PET-MAD-S 1.6 (machine-learned potential) gives Cu₂InAlSe₄ (space group P3̄m1) (+1.5% axial strain in the [112̄0] direction) an energy difference ΔE with respect to the unstrained lattice of 0.967 meV per atom and a longitudinal stress in uniaxial tension (+) or compression (−) of 0.847 GPa. DFT (LDA) gives GeSb₂Se₄ (space group I4̄m2) (under 1.5 GPa) a V/N of 24 Å^3/atom. DFT-PBE predicts that CoNiO₂ (space group P2/m) has an avg. NN distance at the Co site (6 neighbors) of 2.106 angstrom. DFT-PBE predicts that L12 AuAg₃ (space group Pm3̄m) (same cell size and shape as MgAg₃) (remark: doubtful) has a Fermi-surface average of vF of 10.37 10⁵ m/s. DFT-PBE gives PbGe₂SiO₈ (space group C2) (+0.5% axial strain in the [100] direction) (remark: doubtful) a harmonic average of the effective mass of holes over crystal directions of 4.427 m0. HSE03 predicts that Cs₂AgYF₆ (space group Fm3̄m) has a calculated Eg of 5.0 eV. DFT-PBEsol predicts that wurtzite gallium nitride (space group P6₃mc) (-1% axial strain in the [11̄00] direction) has a calculated Eg^dir of 1.876 eV. As measured, unstrained GaN (P63mc) has a band gap of 3.34 eV. GFN1-xTB (tight binding) predicts that SnGe₇Si₄ (space group Cm) ((010) plane strained biaxially by -1.5%) has a V/N of 24 Å^3/atom. DFT-r2SCAN predicts that rock salt titanium carbide (under 8 GPa) has a calculated Eg of 0.0 eV. PET-MAD-S 1.6 (machine-learned potential) predicts that In₂AlAs₂Sb (space group P3m1) (under 3 GPa) has a V/N of 27 Å^3/atom. AM05 gives CsLi2CuO2 (space group I4/mmm) an E_f of -1.2 eV/atom. DFT-PBE predicts that HfNb5N6 (space group C2/m) (+1.5% uniaxial strain along [100]) has a near-Fermi-level density of states (DOS, window half-width ≈ 0.4 eV) of 0.372 states/eV per atom, an energy difference ΔE with respect to the unstrained lattice of 2.319 meV per atom and a longitudinal stress in uniaxial tension (+) or compression (−) of 4.431 GPa.